Computed values

[BLYP] rhombohedral thallium arsenic selenide [R3m, no. 160] (remark: it relaxed far from the starting structure): cell volume per atom = 41 Å³/atom; vs expt.: volume = 28.50 Å³/atom (diffraction)
[r2SCAN0] orthorhombic Sn3HgCs2Se8 [P2_12_12_1, no. 19], on the r2SCAN+rVV10 structure: calculated lowest direct bandgap = 2.73 eV; vs expt.: band gap = 1.96 eV (orthorhombic)
[r2SCAN+U] manganese aluminum oxide spinel: unit-cell parameter a = 8.209 angstrom; vs expt.: a = 8.258 Å (galaxite, spinel, 298 K, X-ray diffraction)
[HSE06+D3] tetragonal zinc dibromide [I4_1/acd, no. 142]: calculated lowest direct bandgap = 4.49 eV
[r2SCAN+rVV10] beta-sulfate of potash: unit-cell parameter a = 7.399 angstrom, lattice parameter b = 5.678 angstrom, c-axis lattice parameter = 9.939 angstrom; vs expt.: a = 7.451, b = 5.75, c = 10.04 Å (200 K, diffraction, on the paper's own axes)
[r2SCAN+D4] ulexite (NaCaB5O6(OH)6·5H2O): bulk elastic modulus = 42 GPa
[r²SCAN] LaCuOTe [P4/nmm]: calculated electronic band gap = 1.5 eV; vs expt.: band gap = 2.3 eV (ZrCuSiAs type)
[BEEF-vdW] cubic Laves phase Pt2Gd: local spin moment on Gd = 6.93 μ_B
[HSE06+D3] monoclinic VLaI5O16 [P2_1/c, no. 14]: E_form = -1.0 eV/atom
[vdW-DF-cx] alpha-Sn [Fd-3m] (remark: without LO-TO splitting): maximum zone-center phonon frequency (no LO-TO splitting) = 180 1/cm; vs expt.: Sn (alpha-Sn, diamond structure, Fd-3m): highest zone-centre phonon = 197 cm⁻¹ (film, Raman spectroscopy)
[revTPSS] rhombohedral silver orthoperiodate [R-3c, no. 167]: unit-cell parameter a = 5.809 angstrom, c-axis lattice parameter = 33.074 angstrom; vs expt.: a = 5.937, c = 32.147 Å (diffraction)
[G0W0@r2SCAN] K2S [Fm-3m], on the r2SCAN+rVV10 structure: calculated electronic band gap = 4.4 eV
[r2SCAN+rVV10] monoclinic SnBaS2 [P2_1/c, no. 14]: unit-cell parameter a = 6.102 angstrom, lattice parameter b = 12.155 angstrom, c-axis lattice parameter = 6.262 angstrom, angle β between lattice vectors a and c = 97.26 deg; vs expt.: a = 6.092, b = 12.162, c = 6.246 Å (monoclinic, P21/c setting, powder XRD, on the paper's own axes)
[r2SCAN+D4] hexagonal barium manganite [P6_3mc, no. 186] (remark: with HSE06's ε∞): top Γ-point phonon frequency ν_max with the long-range dipole-dipole (LO-TO) correction = 698 1/cm
[HSE] AuI [P42/ncm]: E_form = -0.1 eV/atom; vs expt.: formation enthalpy = 0 eV/atom (298 K)
[RPBE] rhombohedral thorium(IV) nitride [R-3m, no. 166]: cell volume per atom = 17 Å³/atom; vs expt.: volume = 16.94 Å³/atom (diffraction)
[r²SCAN] orthorhombic cobalt monoboride [Pnma, no. 62]: crystal cohesive energy = 5.72 eV/atom
[BEEF-vdW] orthorhombic ZnCs2Ge3Te8 [P2_12_12_1, no. 19]: E_form = -0.4 eV/atom
[RPBE] rock-salt RbBr [Fm-3m]: elastic stiffness c33 = 19.0 GPa, elastic stiffness c44 = 4.2 GPa, elastic stiffness c66 = 4.2 GPa; vs expt.: C44 = 3.83 GPa (single crystal, 260 K)
[G0W0@PBE] monoclinic thallium gallium diselenide [C2/c, no. 15], on the r2SCAN+rVV10 structure: calculated lowest direct bandgap = 2.17 eV
[r2SCAN0] rhombohedral CrSc3O6 [R-3, no. 148]: calculated lowest direct bandgap = 6.56 eV
[MS2] zircon-type YAsO4 [I41/amd]: cell volume per atom = 13 Å³/atom; vs expt.: volume = 12.40 Å³/atom (diffraction)
[OFR2] rock-salt lead(II) selenide: cell volume per atom = 28 Å³/atom; vs expt.: volume = 28.71 Å³/atom (diffraction)
[r2SCAN0] calcite-type vanadium borate [R-3c, no. 167]: calculated electronic band gap = 4.2 eV
[r²SCAN] Ni3TeO6 [R3]: local spin moment on Ni = 1.63 μ_B; vs expt.: ordered moment = 2.03 μB (for Ni, neutron powder diffraction)
[BEEF-vdW] La3Ni [Pnma]: E_form = -0.2 eV/atom; vs expt.: formation enthalpy = -52.1 kJ/mol
[LDA] rhombohedral bismuth iodide [R-3, no. 148]: cell volume per atom = 40 Å³/atom; vs expt.: volume = 42.23 Å³/atom (diffraction)
[OFR2] paraelectric SbSI [Pnma]: E_form = -0.3 eV/atom; vs expt.: SbSI (phase not stated): formation enthalpy = -25.4 kcal/mol (vapour pressure measurement)
[G0W0@PBE] monoclinic SnCdNa2S4 [C2, no. 5], on the r2SCAN+rVV10 structure: calculated lowest direct bandgap = 3.31 eV
[r²SCAN] Tl2Hg3Te4 [C2/c]: E_form = -0.3 eV/atom
[HSE06+D3] xenotime erbium orthophosphate (remark: without LO-TO splitting): maximum zone-center phonon frequency (no LO-TO splitting) = 1098 1/cm; vs expt.: highest zone-centre phonon = 1058 cm⁻¹ (295 K, micro-Raman)
[HSE06+D3] monoclinic Hg3Tl2Se4 [C2/c, no. 15]: calculated electronic band gap = 1.6 eV; vs expt.: optical gap = 1.57 eV (at an unstated temperature)